Computed values

At the DFT-PBEsol level, HfZrCoSi2 [I-4m2] shows a unit-cell parameter a of 3.803 angstrom, a length of lattice vector c of 11.20 angstrom, a crystal density of 7.888 g/cm³ and an average nearest-neighbor distance of 2.508 angstrom.
At the DFT-HSE06 level, SrRuTeO<sub>6</sub> [#149] (biaxial ε<sub>∥</sub> = -2.25%, (0001) plane) shows a unit-cell parameter a of 5.101 angstrom, a length of lattice vector c of 5.501 angstrom, a crystal density of 5.522 g/cm³, an average nearest-neighbor distance of 1.990 angstrom, a shortest bond length from O to its first coordination sphere of 1.916 angstrom and a distance from oxygen to the furthest atom in its first coordination sphere of 1.968 angstrom.
At the DFT-PBEsol level, CaNiSnGe<sub>2</sub> [#107] shows a unit-cell parameter a of 4.399 angstrom, a length of lattice vector c of 10.17 angstrom, a crystal density of 6.121 g/cm³ and an average nearest-neighbor distance of 2.553 angstrom.
At the HSE06+D3 level, C<sub>14</sub>H<sub>14</sub>N<sub>4</sub>O<sub>4</sub> [#2] (biaxial ε<sub>∥</sub> = +1.5%, (100) plane) shows a unit-cell parameter a of 4.608 angstrom, a unit-cell edge length b of 8.875 angstrom, a length of lattice vector c of 9.084 angstrom, a crystal density of 1.460 g/cm³, an average nearest-neighbor distance of 1.134 angstrom and a shortest bond length from N to its first coordination sphere of 1.245 angstrom.
According to r2SCAN+D3(BJ), C2H9N11O8 [C2/c] has a unit-cell parameter a of 11.60 angstrom, a unit-cell edge length b of 8.091 angstrom, a crystal density of 1.944 g/cm³, an average nearest-neighbor distance of 1.143 angstrom, a lattice angle β of the conventional cell of 115.0 deg and a shortest bond length from C to its first coordination sphere of 1.311 angstrom. Measurements on it find a = 11.892, b = 8.131, c = 13.038 Å (295 K, X-ray diffraction, on the paper's own axes).
According to DFT-PBEsol, lithium metasilicate (Li<sub>2</sub>SiO<sub>3</sub>) [#36] has a unit-cell parameter a of 9.391 angstrom, a unit-cell edge length b of 5.382 angstrom, a length of lattice vector c of 4.666 angstrom, a crystal density of 2.534 g/cm³, an average nearest-neighbor distance of 1.726 angstrom and a shortest bond length from O to its first coordination sphere of 1.605 angstrom. In the lab, it shows a = 9.36, b = 5.395, c = 4.675 Å (diffraction, on the paper's own axes) and a density of 2.48 g/cm³.
At the DFT-PBEsol level, ZnIn<sub>2</sub>SnAs<sub>4</sub> [#121] shows a unit-cell parameter a of 5.964 angstrom, a length of lattice vector c of 11.99 angstrom, a crystal density of 5.557 g/cm³ and an average nearest-neighbor distance of 2.527 angstrom.
At the DFT-r2SCAN level, GaAl2B2Sb5 [R3m] shows a unit-cell parameter a of 4.107 angstrom, a length of lattice vector c of 101.8 angstrom, a crystal density of 5.051 g/cm³, an average nearest-neighbor distance of 2.454 angstrom, a shortest bond length from B to its first coordination sphere of 2.277 angstrom and a distance from boron to the furthest atom in its first coordination sphere of 2.469 angstrom.